rVV10 gives Zn2SSe in P3m1 (+3% biaxial strain in the (0001) plane) a volume of 22.8 Å³ per atom.

DFT-PBE gives an ultrathin sheet of Ta$_{3}$Se$_{5}$S a mean distance to the nearest neighbour of 2.552 Å, a height between the outermost atoms of 3.414 Å, a lattice constant a of 5.974 Å and a mean distance from the Ta site to its 6 nearest neighbours of 2.592 Å.

DFT (r2SCAN) gives CSi$_{3}$ in P$\bar{4}$m2, tetragonal (+4.5% [100]/[001] shear strain) a density of states at the Fermi level of 0.077 states/eV per atom.

GFN1-xTB (tight binding) predicts that an ultrathin sheet of MoSSe (uniaxial ΔL/L$_{0}$ = +0.5% along the in-plane direction orthogonal to a shortest lattice vector) has an energy relative to the unstrained cell of 0.189 meV/atom and a uniaxial stress, positive in tension of 0.373 N/m.

DFT-PBEsol gives PbGeTi$_{2}$O$_{6}$ in P4/mmm, tetragonal (10 GPa) a calculated band gap of 1.71 eV.

SCAN gives Ag$_{3}$Cl$_{2}$Br in Immm, orthorhombic a calculated smallest direct gap of 1.684 eV.

DFT-PBEsol predicts that LiPdGaF$_{6}$ in P$\bar{3}$1c, trigonal ((0001) plane strained biaxially by +2%) has a density of states within about 0.4 eV of the Fermi level of 0.556 states/eV per atom, an energy relative to the unstrained cell of 2.521 meV/atom and a mean in-plane stress, positive in tension of 2.081 GPa.

DFT-PBE predicts that Tl$_{2}$SbBi in P4/mmm, tetragonal (-2% uniaxial strain parallel to [001]) has a density of states within about 0.2 eV of the Fermi level of 0.469 states/eV per atom and a mean Fermi velocity of 6.540 10⁵ m/s.

DFT-PBEsol predicts that ordered In$_{0.8}$Al$_{0.2}$P in R3m, rhombohedral ((10$\bar{1}$0) plane strained biaxially by +2.4%) has a calculated band gap of 0.45 eV. As measured, In0.8Al0.2P (P63mc) has a band gap of 1.8 eV (nanostructure, 300 K, broad cathodoluminescence peak assigned to the shell).

DFT-PBEsol gives ordered Ta$_{0.5}$Nb$_{0.5}$Ru$_{3}$ in P4/mmm, tetragonal (+0.75% uniaxial strain parallel to [100]) a density of states within about 0.2 eV of the Fermi level of 1.136 states/eV per atom and a uniaxial stress, positive in tension of 1.927 GPa.

GFN1-xTB (tight binding) predicts that ZrSi$_{5}$N$_{8}$ in Pm, monoclinic ((010) plane strained biaxially by -1.5%) has an energy relative to the unstrained cell of 4.967 meV/atom and a mean in-plane stress, positive in tension of -4.366 GPa.

DFT-PBEsol gives InBi in F$\bar{4}$3m, cubic a density of 7.078 g/cm³, a mean distance to the nearest neighbour of 2.911 Å, a lattice constant a of 6.723 Å and a shortest distance from Bi to another atom of 2.911 Å.

DFT (LDA) gives MnCl$_{2}$ in C2/m, monoclinic ((001) plane strained biaxially by -2%) a calculated band gap of 1.49 eV.

MACE-MPA-0 (machine-learned potential) predicts that CaHfMoO$_{6}$ in P312, trigonal has a shear modulus (Hill average) of 43.65 GPa, a Young's modulus (Hill average) of 113.2 GPa, an elastic constant C11 of 225.5 GPa, an elastic constant C12 of 114.5 GPa, an elastic constant C13 of 49.53 GPa and an elastic constant C33 of 87.23 GPa.

r2SCAN+D3(BJ) predicts that Zn$_{3}$In$_{2}$S$_{6}$ in P3m1, trigonal (+1.5% uniaxial strain parallel to [1$\bar{1}$00]) has a volume of 21.3 Å³ per atom. When unstrained Zn3In2S6 (P3m1) is measured, the volume is 22.29 Å³/atom (diffraction).

MACE-MPA-0 (machine-learned potential) gives Cd2Sn2S3Se in Pm a shear modulus (Hill average) of 19.18 GPa and a Young's modulus (Hill average) of 51.96 GPa.

PBEsol+D3 gives ordered SnS$_{0.5}$Se$_{1.5}$ in C2/m, monoclinic ((100) plane strained biaxially by +1%) a calculated smallest direct gap of 0.431 eV.

DFT (LDA) gives Sn$_{2}$SiGeO$_{8}$ in Cmmm, orthorhombic (8 GPa) a hole mass (harmonic mean over directions) of 1.349 m_e.

r2SCAN+rVV10 gives PdMoTe$_{4}$ in P2/m, monoclinic (with the lattice vectors of PtMoTe$_{4}$) a mean distance to the nearest neighbour of 2.708 Å and a mean distance from the Pd site to its 6 nearest neighbours of 2.730 Å.

DFT-PBE gives ZnS in R3m, rhombohedral (+1.5% [11$\bar{2}$0]/[0001] shear strain) a mean distance to the nearest neighbour of 2.355 Å, a shortest distance from S to its first shell of neighbours of 2.354 Å and a longest distance from S to its first shell of neighbours of 2.363 Å.

DFT-PBEsol predicts that InAlO$_{3}$ in Cm, monoclinic has a density of 5.674 g/cm³, a mean distance to the nearest neighbour of 1.898 Å, a lattice constant a of 12.04 Å, a lattice constant b of 3.137 Å, a lattice constant c of 5.915 Å and a β of the conventional cell of 96.01 °.

DFT (LDA) gives ZrSi6C4Ge3 in R3m a volume of 14.3 Å³ per atom.

DFT-PBE gives Ti$_{2}$CoSi in F$\bar{4}$3m, cubic ((001) plane strained biaxially by +1%) a density of 5.505 g/cm³, a mean distance to the nearest neighbour of 2.616 Å, a shortest distance from Co to its first shell of neighbours of 2.616 Å, a longest distance from Co to its first shell of neighbours of 2.616 Å and a strain normal to the (001) plane of -0.972 %.

Tersoff (force field) gives moissanite-6H (SiC) (initial space group P63mc) a shear modulus (Hill average) of 190.5 GPa, a Young's modulus (Hill average) of 452.4 GPa, an elastic constant C11 of 506.4 GPa, an elastic constant C12 of 122.2 GPa, an elastic constant C13 of 94.45 GPa and an elastic constant C33 of 534.4 GPa. In experiments on it, the shear modulus is 195 GPa (α (mainly 6H), ceramic, hot-pressed, Al-based sintering aid, ultrasonic wave speeds), the Young's modulus is 450 GPa (α (6H)), the C11 is 501 GPa (6H, 300 K), the C12 is 92 GPa (6H, 300 K, ultrasonic resonance), the C13 is 52 GPa (6-layer polytype, single crystal, 300 K) and the C33 is 564 GPa (6H, 70 to 300 K).